First-principles data

We ran DFT (PBEsol) on Li3CeAs2 (P-3m1) and found that its a is 4.239 Å, its cell length c is 6.856 Å, its crystal density is 4.838 g cm⁻³, its mean nearest-neighbor separation is 2.635 Å and its average distance between As and its 10 nearest neighbours is 2.823 Å.

We ran HISS on Au2BrI (P42cm) and found that its electron band mass is 0.45 mₑ.

We ran HSE12s on the (001) surface of MgSi2O5 (Cmcm) (9.6 Å film) and found that its E_vac − E_CBM is 3.22 eV.

When PtCd4 (I4/m) is calculated with WC, the electronic DOS in a window of about ±0.4 eV centered on the Fermi energy is 0.260 states/eV per atom.

We ran optB86b-vdW on KCN (potassium cyanide) (Cc) and found that its calculated E_g is 5.39 eV.

When Pb3Hf2SnO9 (P3m1) is calculated with BLYP, the calculated widest DOS gap near the Fermi level E_F is 3.217 eV and the calculated electronic gap between occupied and empty levels is 3.217 eV.

We ran BEEF-vdW on a (100)-oriented surface of PrRu2P2 (I4/mmm) (thickness t = 8.1 Å) and found that its spin polarization near the Fermi level is 68.11 % and its maximum atom-resolved spin moment is 2.073 Bohr magnetons.

In experiments on La2MoO6 (I41/acd), the optical gap is 3.65 eV (at an unstated temperature, by reflection spectroscopy, on a powder). We ran hybrid DFT (HSE06) on W substituting for Mo in La2MoO6 (I41/acd) (1 in 4) and found that its calculated widest DOS gap near the Fermi level E_F is 4.270 eV and its calculated electronic gap between occupied and empty levels is 4.270 eV.

Measurements on BaCu2SnSe4 (Ama2) find an optical gap of 1.72 eV (roughly, at an unstated temperature). We ran vdW-DF2 on BaCu2SnSe4 (barium copper tin selenide) (Ama2) and found that its calculated widest DOS gap near the Fermi level E_F is 0.433 eV and its calculated electronic gap between occupied and empty levels is 0.433 eV.

When the (001) surface of VPt4Pd2 (C2/m) (12.2 Å film) is calculated with DFT (PBEsol), the specific surface energy is 2.23 J/m2.

We ran hybrid DFT (HSE06) on a (001)-oriented surface of Ba2TaO4 (I4/mmm) (thickness t = 19.9 Å) and found that its calculated E_g is 0.00 eV.

We ran MS-PBEl on a neutral interstitial N atom in TiTaAl4 (Cmcm) (36-atom host supercell, chemical potentials taken from the elemental phases) (remark: doubtful: it includes the strain energy of another functional's geometry) and found that its formation energy E_f is -0.37 eV.

We ran BLYP on Hf2ZrO (C2) (remark: doubtful: it includes the strain energy of another functional's geometry) and found that its ΔH_mix relative to Zr3O (P6322) and Hf3O (P6322) is 3.584 meV atom⁻¹.

When undoped LiTaO3 (R3c) is measured, the band gap is 4.7 eV. We ran r2SCAN+D3(BJ)-ATM on a Bi substitutional on Li in LiNbO3-type lithium metatantalate (25% Bi-doped) and found that its calculated widest DOS gap near the Fermi level E_F is 3.173 eV and its calculated electronic gap between occupied and empty levels is 0.000 eV.

We ran hybrid DFT (HSE06) on the (100) surface of Mg2Rh2Al (P4/mbm) (12.6 Å film) and found that its WF is 3.45 eV.

When a Ni substitutional on Si (next to 3 Ru, 4 Sc and 2 Ti) in Sc2TiRu3Si3 (Cm) (on 1 of 9 sublattice sites) is calculated with DFT (PBEsol) (remark: doubtful: it relaxed to a cell whose proportions differ from the given one's by over 8%), the substitutional energy is 1.64 eV.